PBEsol run on elemental selenium (Se) (C2, monoclinic) finished: lattice constant a = 6.956 Å, lattice constant b = 4.019 Å, lattice constant c = 5.127 Å, density = 5.490 g/cm³, mean distance to the nearest neighbour = 2.443 Å, mean distance from Se to its 2 nearest neighbours = 2.443 Å [experiment: Se (phase not stated): density 4.8 g/cm³ (given as specific gravity)]
r2SCAN run on ZnCdSe2 (P3m1) finished: lattice constant a = 4.155 Å, lattice constant c = 13.79 Å
PBE+D3(BJ) run on Ta₂Mo₂O₁₁ (R3̄m, rhombohedral) finished: lattice constant a = 5.677 Å, lattice constant c = 25.28 Å, density = 5.152 g/cm³, mean distance to the nearest neighbour = 1.814 Å, mean spacing of the layers = 8.426 Å [experiment: a = 5.627, c = 25.142 Å (single crystal, X-ray diffraction)]
PBE run on CoCuGaAs (Pmn2₁, orthorhombic) finished: lattice constant a = 3.360 Å, lattice constant b = 5.759 Å, lattice constant c = 5.892 Å
PBE run on TiPtGe2 (Pmc21) finished: lattice constant a = 3.456 Å, lattice constant b = 6.462 Å, lattice constant c = 6.090 Å, density = 9.478 g/cm³, mean distance to the nearest neighbour = 2.573 Å, shortest distance between two atoms = 2.533 Å
PBEsol run on TiMoAl₄ (Amm2, orthorhombic), W_Ti, ε_biaxial = -1%, strain plane (010) in the ordered-cell basis, W doping level 16.7% finished: lattice constant a = 3.913 Å, lattice constant b = 3.890 Å, lattice constant c = 11.88 Å, mean distance from the doped site to its 12 nearest neighbours = 2.794 Å, change in volume per atom = 0.173 %
LDA run on cristobalite silicon dioxide (P4₁2₁2, tetragonal) finished: lattice constant a = 4.922 Å, lattice constant c = 6.825 Å [experiment: a = 4.96, c = 6.94 Å (α-cristobalite)]
r2SCAN run on SnGeSi4 (P3m1), As substituting for Si (next to 4 Si), 1 in 16 finished: lattice constant a = 4.028 Å, lattice constant c = 9.793 Å, mean distance from the doped site to its 4 nearest neighbours = 2.487 Å, change in volume per atom = 0.556 %
PBE run on IrRh₂ (P3̄m1, trigonal), Ag_Ir, biaxial ε∥ = -1.6% in (0001) ({111} in cubic indices), 11.1% Ag finished: lattice constant a = 2.675 Å, lattice constant c = 6.740 Å, mean distance from the doped site to its 12 nearest neighbours = 2.732 Å, change in volume per atom = 0.352 %
PBE run on Ta5AuS (F-43m), Te substituting for S, 1 in 4 finished: lattice constant a = 12.74 Å, mean distance from the doped site to its 6 nearest neighbours = 2.705 Å, change in volume per atom = 3.154 %
PBEsol run on PtPdGe₂ (Pmn2₁, orthorhombic) finished: lattice constant a = 3.652 Å, lattice constant b = 5.716 Å, lattice constant c = 6.135 Å, density = 11.59 g/cm³, mean distance to the nearest neighbour = 2.483 Å, shortest distance between two atoms = 2.479 Å
PBEsol run on GaAlB₃N₅ (R3m, rhombohedral), O_N (site 3 of 5), 20% O substitution finished: lattice constant a = 2.752 Å, lattice constant c = 40.06 Å, mean distance from the doped site to its 4 nearest neighbours = 1.980 Å, change in volume per atom = 11.91 %
PBE run on CuHf₂Sb₃ (P4̄m2, tetragonal), Co_Cu, 1 of 4 replaced finished: lattice constant a = 3.907 Å, lattice constant c = 8.575 Å, mean distance from the doped site to its 8 nearest neighbours = 2.798 Å, change in volume per atom = -0.626 %
PBEsol run on In₃GaN₃As (Cm, monoclinic), with +1% equibiaxial strain parallel to (112̄0) in the ordered crystal's frame finished: lattice constant a = 6.245 Å, lattice constant b = 3.526 Å, lattice constant c = 12.43 Å
r2SCAN run on Zr2TiPdSi4 (Pm), Ge substituting for Si (next to 2 Pd, 5 Si, 2 Ti and 3 Zr), 6.25% Ge finished: lattice constant a = 5.306 Å, lattice constant b = 3.738 Å, lattice constant c = 6.614 Å, mean distance from the doped site to its 12 nearest neighbours = 2.855 Å, change in volume per atom = 0.505 %
PBE run on Cd2MgZnTe4 (I-4) finished: lattice constant a = 6.514 Å, lattice constant c = 12.86 Å